DFT results

Task: estimate the r2SCAN+rVV10 result for the point defect Cd_{Al} (site 2 of 3) in Al₄MnPt₃Y₂ in C222 (1-in-12 replacement).
Answer: average DOS within approximately ±0.4 eV of the Fermi level 0.578 states/eV per atom, near-E_F spin polarization -3.46 %, cell spin magnetic moment 9.934 μB and largest local spin magnetic moment μ_spin 3.739 μB

Task: estimate the SCAN result for kotulskite (palladium monotelluride) in P6₃/mmc.
Answer: average DOS within approximately ±0.4 eV of the Fermi level 0.492 states/eV per atom

Task: estimate the r²SCAN result for the point defect Bi_{S} (site 1 of 3) in S₅Se₃Sn₃W in Cm (1-in-10 replacement).
Answer: average DOS within approximately ±0.4 eV of the Fermi level 0.224 states/eV per atom

Q: What does HISS give for the point defect Cr_{Nb} (site 2 of 3) in Nb₇Ti in I4/mmm (1-in-28 replacement)?
A: The average DOS within approximately ±0.4 eV of the Fermi level is 1.139 states/eV per atom.

Task: estimate the HSE06 result for the point defect Hf_{Ta} (site 3 of 3) in MoTa₅ in C2/m (1-in-20 replacement).
Answer: average DOS within approximately ±0.4 eV of the Fermi level 0.817 states/eV per atom

Task: estimate the PBEsol result for the point defect Nb_{Ti} (site 1 of 8) in TaTi₂ in P2₁/m (1-in-32 replacement).
Answer: average DOS within approximately ±0.4 eV of the Fermi level 1.480 states/eV per atom

Q: What does r²SCAN give for ordered W₀.₅Mo₂.₅Al in P4̄m2?
A: The average DOS within approximately ±0.4 eV of the Fermi level is 0.418 states/eV per atom.

Task: estimate the PBEsol result for the point defect V_{Cu}× in CuGe₂Ni₅ in Pbam (periodic cell with 32 atoms).
Answer: average DOS within approximately ±0.4 eV of the Fermi level 0.501 states/eV per atom

Task: estimate the r2SCAN+SOC result for a Bi-on-Al substitution in D03 Cu3Al (with 6.25% bismuth) (remark: doubtful).
Answer: average DOS within approximately ±0.4 eV of the Fermi level 0.233 states/eV per atom

Q: What does BEEF-vdW give for the point defect O_{N} (site 1 of 2) in CN₂Zr₃ in P6̄m2 (1-in-12 replacement) (remark: doubtful: the average over energy may be far from the value at the Fermi level itself, and can even change the other way)?
A: The average DOS within approximately ±0.4 eV of the Fermi level is 0.271 states/eV per atom.

Experimentally, LaMn2O7Sr2 (bilayer Ruddlesden-Popper, tetragonal, type-A AFM, I4/mmm) has an ordered moment of 2.63 μB (for Mn, 20 K, single crystal neutron diffraction).
Q: What does optPBE-vdW give for LaMn₂O₇Sr₂ in I4mm?
A: The average DOS within approximately ±0.4 eV of the Fermi level is 0.145 states/eV per atom, the near-E_F spin polarization is 36.19 % and the largest local spin magnetic moment μ_spin is 3.129 μB.

Task: estimate the r²SCAN result for AgAl₅Ga₂ in C2/m.
Answer: average DOS within approximately ±0.4 eV of the Fermi level 0.321 states/eV per atom

Q: What does r²SCAN give for the point defect Ru_{Pd} in GePdTi in P31m (1-in-9 replacement) (remark: doubtful: the average over energy may be far from the value at the Fermi level itself, and can even change the other way)?
A: The average DOS within approximately ±0.4 eV of the Fermi level is 0.597 states/eV per atom.

Task: estimate the AM05 result for the point defect Au_{Cu} (site 3 of 3) in AlCa₂Cu₄Ge₃ in C222 (1-in-12 replacement).
Answer: average DOS within approximately ±0.4 eV of the Fermi level 0.381 states/eV per atom

Q: What does HSE06 give for Mg4AuCu2Al in C2/m?
A: The average DOS within approximately ±0.4 eV of the Fermi level is 0.251 states/eV per atom.

Q: What does PBEsol give for the point defect Ag_{Al}× (next to 5 Ag, 6 Al and 1 Cu) in Ag₃Al₅Cu₂ in Cm (periodic cell with 30 atoms)?
A: The average DOS within approximately ±0.4 eV of the Fermi level is 0.245 states/eV per atom.